r2SCAN+D4 run on N2OS3 (space group P2_1) finished: mass per unit volume = 2.03 g/cm^3, ΔE vs. competing phases = 400 meV atom⁻¹
r2SCAN+rVV10 run on thortveitite-type magnesium diarsenate finished: average volume per atom = 11.7 Å^3/atom [measured: volume 11.77 Å³/atom (diffraction)]
DFT-r2SCAN run on FeNaO6Te2 (space group P2_1/c) finished: ΔE vs. competing phases = 30 meV atom⁻¹
DFT-r2SCAN run on H6Mg2Ru (space group Fm-3m) finished: mass per unit volume = 3.59 g/cm^3, ΔE vs. competing phases = -94 meV atom⁻¹, cohesive energy = 3.04 eV per atom
DFT-r2SCAN run on BePt (space group P2_13) finished: average volume per atom = 11.8 Å^3/atom
DFT-r2SCAN run on Cr3FeH4O8 (space group Cm) finished: magnetic moment per atom = 0.25 Bohr magnetons per atom
DFT-r2SCAN run on AlV2 (space group I4/mmm) finished: E_form = -0.23 eV per atom
DFT-r2SCAN run on divanadium pentoxide (space group I2_13) finished: mass per unit volume = 1.49 g/cm^3, ΔE vs. competing phases = 63 meV atom⁻¹, cohesive energy = 5.77 eV per atom [measured: V2O5 (orthorhombic, Pmmn): cohesive energy 3802 kJ/mol, or 5.629 eV per atom (atomization energy at 0 K); V2O5 (α, Pmmn): density 3.4 g/cm³]
PBEsol against the same mixture run on BeMg3Se4 (space group I-42m), compare: mixture finished: formation energy with respect to competing phases (PBEsol) = 34 meV atom⁻¹
DFT-r2SCAN run on InSc2 (space group P6_3/mmc) finished: E_form = -0.48 eV per atom
DFT-r2SCAN run on Be14Cu3Zr2 (space group R-3m) finished: mass per unit volume = 4.31 g/cm^3, ΔE vs. competing phases = 18 meV atom⁻¹, cohesive energy = 4.24 eV per atom, DOS(EF) = 0.29 per eV per atom
r2SCAN+rVV10 run on Cu2MnGa (space group P4/nmm) finished: magnetic moment per atom = 0.00 Bohr magnetons per atom
DFT-r2SCAN run on Hf9Re4Co (space group P63/mmc) finished: magnetic moment per atom = 0.00 Bohr magnetons per atom
r2SCAN linear response, Monte Carlo run on zinc blende cobaltous oxide, transition: Néel finished: Néel temperature from linear-response theory = 55 K [measured: CoO (rocksalt, Fm-3m): Néel temperature 291 K (bulk, approximate)]
DFT-PBE run on Al2PdPt3 (space group P2_1/m), nonmagnetic calculation finished: shear modulus G = 59 GPa, Young's modulus = 161 GPa
DFT-r2SCAN run on V3Ru3Ir2 (space group Cmmm) finished: bulk modulus B = 296 GPa
DFT-r2SCAN run on AgLaOSe (space group P4/nmm) finished: electronic contribution to the dielectric constant from r2SCAN = 6.73
DFT-PBE run on La3O12V4 (space group Im-3) finished: E_form = -2.84 eV per atom
DFT-r2SCAN run on BaTcO3 (space group P63/mmc) finished: maximum on-site magnetic moment = 1.39 Bohr magnetons, saturation magnetization = 0.00 T, magnetic energy difference ΔE = E_other − EFM (lowest-energy other order) = -129 meV per magnetic atom
DFT-r2SCAN run on AlBeRh (space group Pnma) finished: average volume per atom = 11.9 Å^3/atom
r2SCAN+rVV10 run on CsZn4P3 (space group R-3m) finished: average volume per atom = 21.1 Å^3/atom [measured: CsZn4P3 (P4/mmm): volume 21.56 Å³/atom (200 K, diffraction)]
DFT-r2SCAN run on NbRh2Zn (space group I4/mmm) finished: E_form = -0.59 eV per atom
DFT-HSE06 run on silver indium ditelluride (space group P-4m2) finished: E_form = -0.41 eV per atom [measured: AgInTe2 (I-42d): formation enthalpy -0.3187 eV/atom]
DFT-r2SCAN run on Fe2Co4GaSi (space group I41/amd) finished: magnetic moment per atom = 1.38 Bohr magnetons per atom
DFT-r2SCAN run on tetragonal dimagnesium titanate finished: mass per unit volume = 3.55 g/cm^3, ΔE vs. competing phases = 5 meV atom⁻¹, cohesive energy = 5.94 eV per atom [measured: density 3.52 g/cm³ (tetragonal)]
DFT-HSE06 run on Ag3NaO2 (space group Ibam) finished: average volume per atom = 16.3 Å^3/atom [measured: volume 16.00 Å³/atom (diffraction)]
DFT-r2SCAN run on AsCuHO5Pb (space group Pnma) finished: maximum on-site magnetic moment = 0.70 Bohr magnetons, saturation magnetization = 0.11 T, magnetic energy difference ΔE = E_other − EFM (lowest-energy other order) = 1 meV per magnetic atom
r2SCAN+rVV10 run on Co3Fe3Si2 (space group Pn-3m) finished: average volume per atom = 10.8 Å^3/atom
DFT-PBEsol run on CsO6SbTe (space group Imma) finished: E_form = -1.43 eV per atom
DFT-r2SCAN run on Zn2TcO4 (space group Imm2) finished: mass per unit volume = 6.34 g/cm^3, ΔE vs. competing phases = 17 meV atom⁻¹, cohesive energy = 4.57 eV per atom
DFT-r2SCAN run on IrLaLuO6 (space group P312) finished: average volume per atom = 14.5 Å^3/atom
r2SCAN+rVV10 run on Br6Ga2ILi (space group C2) finished: shear modulus G = 3 GPa, Young's modulus = 8.1 GPa